According to r²SCAN+rVV10, Cd$_\text{Ga}$ (site 2 of 2) in beta-digallium triselenide in Cc (1 in 20) has a net spin moment of the cell of 0.902 μB and a largest spin moment on one atom of 0.251 μB.

According to TM, Zr$_2$Ga in P6$_3$/mmc has a density of states within about 0.4 eV of the Fermi level of 0.944 states/eV per atom.

At the optPBE-vdW level, neutral In$_\text{Co}$ in InCoTiS$_3$ in P2$_1$/m (36-atom cell, from the pure elements) (remark: doubtful: it includes the strain energy of another functional's geometry) shows a defect formation energy of 1.63 eV.

According to r²SCAN+rVV10, neutral V$_\text{Ti}$ (14-fold site) in Ti$_2$Al in P6$_3$/mmc (36-atom cell, Al-rich) has a defect formation energy of 1.84 eV.

According to PBEsol, neutral Ni$_\text{Cu}$ (4-fold site) in Sr$_2$Cu$_3$NiAs$_4$ in P$\bar{4}$m2 (30-atom cell) has a density of states within about 0.4 eV of the Fermi level of 0.442 states/eV per atom.

At the r²SCAN level, the (11$\bar{2}$0) surface of FeCo$_3$ in R$\bar{3}$m (6.2 Å film) shows a surface energy of 2.57 J/m2.

At the HSE06 level, the (11$\bar{2}$0) surface of Zr$_4$SiC$_2$P in P$\bar{6}$m2 (6.7 Å film) shows a density of states within about 0.2 eV of the Fermi level of 0.429 states/eV per atom.

At the LDA level, Cu$_3$NiTe$_3$Se in R3m (remark: doubtful: it includes the strain energy of another functional's geometry) shows an energy of formation of 0.01 eV/atom.

According to PBEsol, the (0 0 1) surface of ScAu$_2$Si in Cmcm (10.4 Å film) has a mean distance to the nearest neighbour of 2.534 Å, a distance between the film's outermost nuclei of 9.249 Å and a shortest distance between two atoms of 2.360 Å.

According to HSE06, a neutral Cu interstitial in Ga6Al2N5P3 in Cm (32-atom cell) has a density of states within about 0.4 eV of the Fermi level of 0.075 states/eV per atom.

At the MACE-MPA-0 (machine-learned potential) level, C$_\text{O}$ (3-fold site) in PdAgO$_3$ in Cmmm (1 in 18) shows a substitution energy of 3.20 eV.

According to r²SCAN, the (11$\bar{2}$0) surface of BeZn$_2$Se$_2$Te in P3m1 (6.0 Å film) has an ionization energy of 5.89 eV.

At the r²SCAN+rVV10 level, the (101) surface of TaIr in I41/amd (10.6 Å film) shows a work function of 4.95 eV.

According to HSE06, Pt substituting for Ru in TaRuRh2 in P4/mmm (1 in 8) (remark: doubtful: it includes the strain energy of another functional's geometry) has a substitution energy of -1.19 eV.

According to HISS, a neutral H interstitial in PtNi3Zn4 in Pmmm (32-atom cell) has a density of states within about 0.4 eV of the Fermi level of 0.205 states/eV per atom.

At the LDA level, Cd$_\text{Sb}$ (5-fold site) in Sr$_2$Ir$_4$SnSb$_3$ in C222 (1 in 9) (remark: doubtful: it includes the strain energy of another functional's geometry) shows a substitution energy of 1.61 eV.

At the vdW-DF-cx level, the (0 1 0) surface of RuCoNi in Pmm2 (12.5 Å film) shows a density of states within about 0.2 eV of the Fermi level of 1.436 states/eV per atom, a spin polarisation near the Fermi level of -27.77 % and a largest spin moment on one atom of 1.594 μB.

According to BLYP, a neutral S vacancy (site 2 of 2) in Pb5S4Te in Immm (30-atom cell, from the pure elements) (remark: doubtful: it includes the strain energy of another functional's geometry) has a defect formation energy of 1.93 eV.

According to PBEsol, Ca$_2$Zn$_7$Ga in P$\bar{4}$m2 has a bulk modulus of 63 GPa.

According to PBEsol, Ni substituting for Rh (site 2 of 2) in Rh3In in I4/mmm (6.67% Ni) has a density of states within about 0.4 eV of the Fermi level of 1.057 states/eV per atom.

At the r²SCAN+SOC level, YScGa in Pnma shows a density of states within about 0.4 eV of the Fermi level of 0.905 states/eV per atom.

At the r²SCAN level, the (0 0 1) surface of TiGaAl in I4$_1$/amd (12.0 Å film) shows a work function of 4.23 eV.

When undoped CuInS2 (I-42d) is measured, the band gap is 1.5 eV (optical absorption and thermoreflectance). At the r²SCAN level, Mn$_\text{Cu}$ in CuAu-ordered copper indium disulfide in P$\bar{4}$m2 (1 in 8) (remark: doubtful: the moment doesn't fit the electron count, so bands are partly filled on this k-mesh) shows a computed widest gap near the Fermi level of 0.254 eV and a computed gap between filled and empty levels of 0.000 eV.

At the r²SCAN+SOC level, neutral Ag$_\text{Ir}$ in La$_2$IrAgZn in P$\bar{1}$ (30-atom cell, from the pure elements) (remark: doubtful: it includes the strain energy of another functional's geometry) shows a defect formation energy of 1.27 eV.